Calculated properties

Crystal; Space group; Case; Theory; V/N [Å³ per atom]; experiment
SnSiGe₂; P6₃mc; -0.8% (0001) biaxial strain; MACE-MPA-0 (machine-learned potential); 25.3; -
ScInN₂; R-3m; -; PBEsol; 11.9; -
AuAlSSe; R3m; -; PET-OMat-S (machine-learned potential); 19.0; -
HfTa₃; P-6m2; -; PBEsol; 18.8; -
Ga₂Al₃Sb₅; I-4m2; under 6 GPa pressure; r2SCAN; 26.8; -
Pb₆S₅Se; C2/m; under 4 GPa pressure; PBE; 25.7; -
ZrNBr; Cmmm; under 6 GPa pressure; PBE; 18.5; ZrNBr (Pmmn) at ambient pressure: volume 21.37 Å³/atom (diffraction)
SbSe₃; P4/mmm; -; PET-OMAD-S (machine-learned potential); 23.5; -
SnSi3O8; Immm; -3% biaxial strain in the (001) plane; SevenNet-l3i5 (machine-learned potential); 8.6; -
TiSn₂SiO₈; P-1; -; PBEsol; 10.6; -
Mg4VN4; P-43m; +2.4% biaxial strain in the (001) plane; MACE-MPA-0 (machine-learned potential); 12.7; -
Zn3SSeTe; Cm; -0.8% uniaxial strain along [010]; Stillinger-Weber (force field); 23.7; -
SnS₂; Fd-3m; under uniaxial strain of +0.8% in the [111] direction; PET-OMat-S+D3(BJ) (machine-learned potential); 23.1; -
zinc-blende GaN; F-43m; -; LDA; 11.5; GaN (P63mc): volume 11.52 Å³/atom (diffraction)
lonsdaleite (C); P6₃/mmc; -; PET-OMAD-S (machine-learned potential); 5.6; volume 5.56 Å³/atom (diffraction)
HfRuN₂; P-6m2; -; PET-OMat-S (machine-learned potential); 11.2; -
B2 RuAl; Pm-3m; under uniaxial strain of -2.4% in the [110] direction; PBEsol; 13.2; unstrained RuAl (Pm-3m): volume 13.39 Å³/atom (diffraction)
Ba2TiSnO6; P4/mmm; +2% uniaxial strain along [001]; MACE-MPA-0 (machine-learned potential); 14.0; -
W4S7Se; P3m1; -1% biaxial strain in the (0001) plane; GFN1-xTB (tight binding); 17.0; -
CoNi₃Ge₄; Pm; -; PET-OMat-S (machine-learned potential); 13.5; -
FePdNiPt; P4/mmm; -1.2% (001) biaxial strain; PBEsol; 12.9; -
Sc₃GaN₄; C2/c; -; PBEsol; 10.8; -
Bi-I; -; -; PBEsol; 34.4; volume 35.39 Å³/atom (diffraction)
TiRuO₃; R3c; under 5 GPa pressure; PBEsol; 9.8; -